rVV10 run on 2H-CuInO2 [P63/mmc] finished: volume = 14.3 Å³/atom [measured: CuInO2 (R-3m): volume = 13.60 Å³/atom (diffraction)]
DFT-PBE run on zincblende WN (remark: doubtful) finished: average electron speed at the Fermi level = 4.700 10⁵ m/s
MACE-MPA-0 (machine-learned potential) run on ordered Hf0.5Ti0.5O2 [Cm], (010) biaxial strain, ε = +1% finished: strain energy = 2.314 meV per atom, average in-plane stress (tensile positive) = 2.670 GPa
DFT-PBEsol run on CaZrRh2In10 [Pmmm] (remark: doubtful: it includes the strain energy of another functional's geometry) finished: heat of formation = -0.36 eV/atom
PBE0@PBE run on SnPtS3Se, two-dimensional (2D) nanosheet, +3% uniaxial strain along the shortest lattice vector (remark: doubtful) finished: VBM depth below vacuum = 7.34 eV
DFT-PBEsol run on InBr [Cmcm] (remark: without LO-TO splitting) finished: highest optical phonon frequency at Γ = 100 1/cm
MACE-MPA-0 (machine-learned potential) run on V2MnCoP2 [R3m] finished: incompressibility = 215 GPa
DFT (LDA) run on t-Se, (0001) biaxial strain, ε = +1% (remark: doubtful: it relaxed to a cell whose proportions differ from the given one's by over 8%) finished: effective mass of electrons = 0.07 m0
DFT-PBE run on SiC [Amm2], (001) biaxial strain, ε = +2% finished: volume = 11.5 Å³/atom [measured: unstrained SiC (R3m): volume = 10.35 Å³/atom (diffraction)]
HSE06@PBE run on ZrSi5N8 [I-4], cell parameters taken from GeSi5N8 finished: calculated band gap = 4.94 eV
TPSS run on ordered Al0.25In0.5Ga0.25N [Cm], shear strain of +2.25% between the [010] and [100] directions finished: effective mass of electrons = 0.09 m0
DFT-PBEsol run on SrH2 [Pnma], cell parameters taken from BaH2 finished: effective mass of electrons = 0.62 m0
PET-MAD-S 1.6 (machine-learned potential) run on ordered MgS0.75Te0.25 [Cm] finished: G_VRH = 18.08 GPa, E_VRH = 48.49 GPa, polycrystalline Poisson's ratio ν (Hill average) = 0.341, speed of sound (longitudinal, polycrystalline) = 5.321 km/s, transverse elastic wave velocity in the polycrystal = 2.612 km/s, Debye characteristic temperature from elastic data = 298.1 K
DFT (LDA) run on GaAl2N3 [P3m1], 17% unlike-species pairs, P3m1 ordering finished: heat of formation = -1.43 eV/atom
SevenNet-l3i5 (machine-learned potential) run on InB4Sb5 [Cm] finished: incompressibility = 64 GPa
DFT-r2SCAN run on cubic pyrochlore Y2Ge2O7, uniaxially strained by -1.2% along [111] finished: effective mass of electrons = 0.34 m0
PET-OMat-S (machine-learned potential) run on Fe4B3 [C2/c] finished: softest optical mode frequency at q = 0 (negative if unstable) = 156.1 1/cm
DFT-PBE run on LaAu2Si2 [I4/mmm] finished: softest optical mode frequency at q = 0 (negative if unstable) = 57.15 1/cm
PBE0@PBE run on Al5BN6 [P3m1], external pressure of 2.5 GPa finished: calculated band gap = 6.35 eV
DFT-PBEsol run on BaTi2O5 [C2], (100) biaxial strain, ε = -1.2% finished: volume = 12.4 Å³/atom [measured: unstrained BaTi2O5 (C2): volume = 12.70 Å³/atom (293 K, diffraction)]
DFT-r2SCAN run on ordered Hf0.5Zr0.25Ti0.25S2 [Pmm2], external pressure of 4.5 GPa finished: effective mass of electrons = 0.22 m0
HSE06@PBE run on ordered AlTe0.5Se0.5, two-dimensional (2D) nanosheet finished: calculated direct band gap = 2.663 eV
DFT-PBEsol run on Pd3Ni5 [Pm], (001) biaxial strain, ε = +2.4% finished: longest Pd–neighbour distance in the first coordination sphere = 2.751 Å, εzz (z normal to the (001) plane) = -2.300 %
vdW-DF-cx run on Sr2TiTaO6 [P4/mmm] finished: heat of formation = -3.48 eV/atom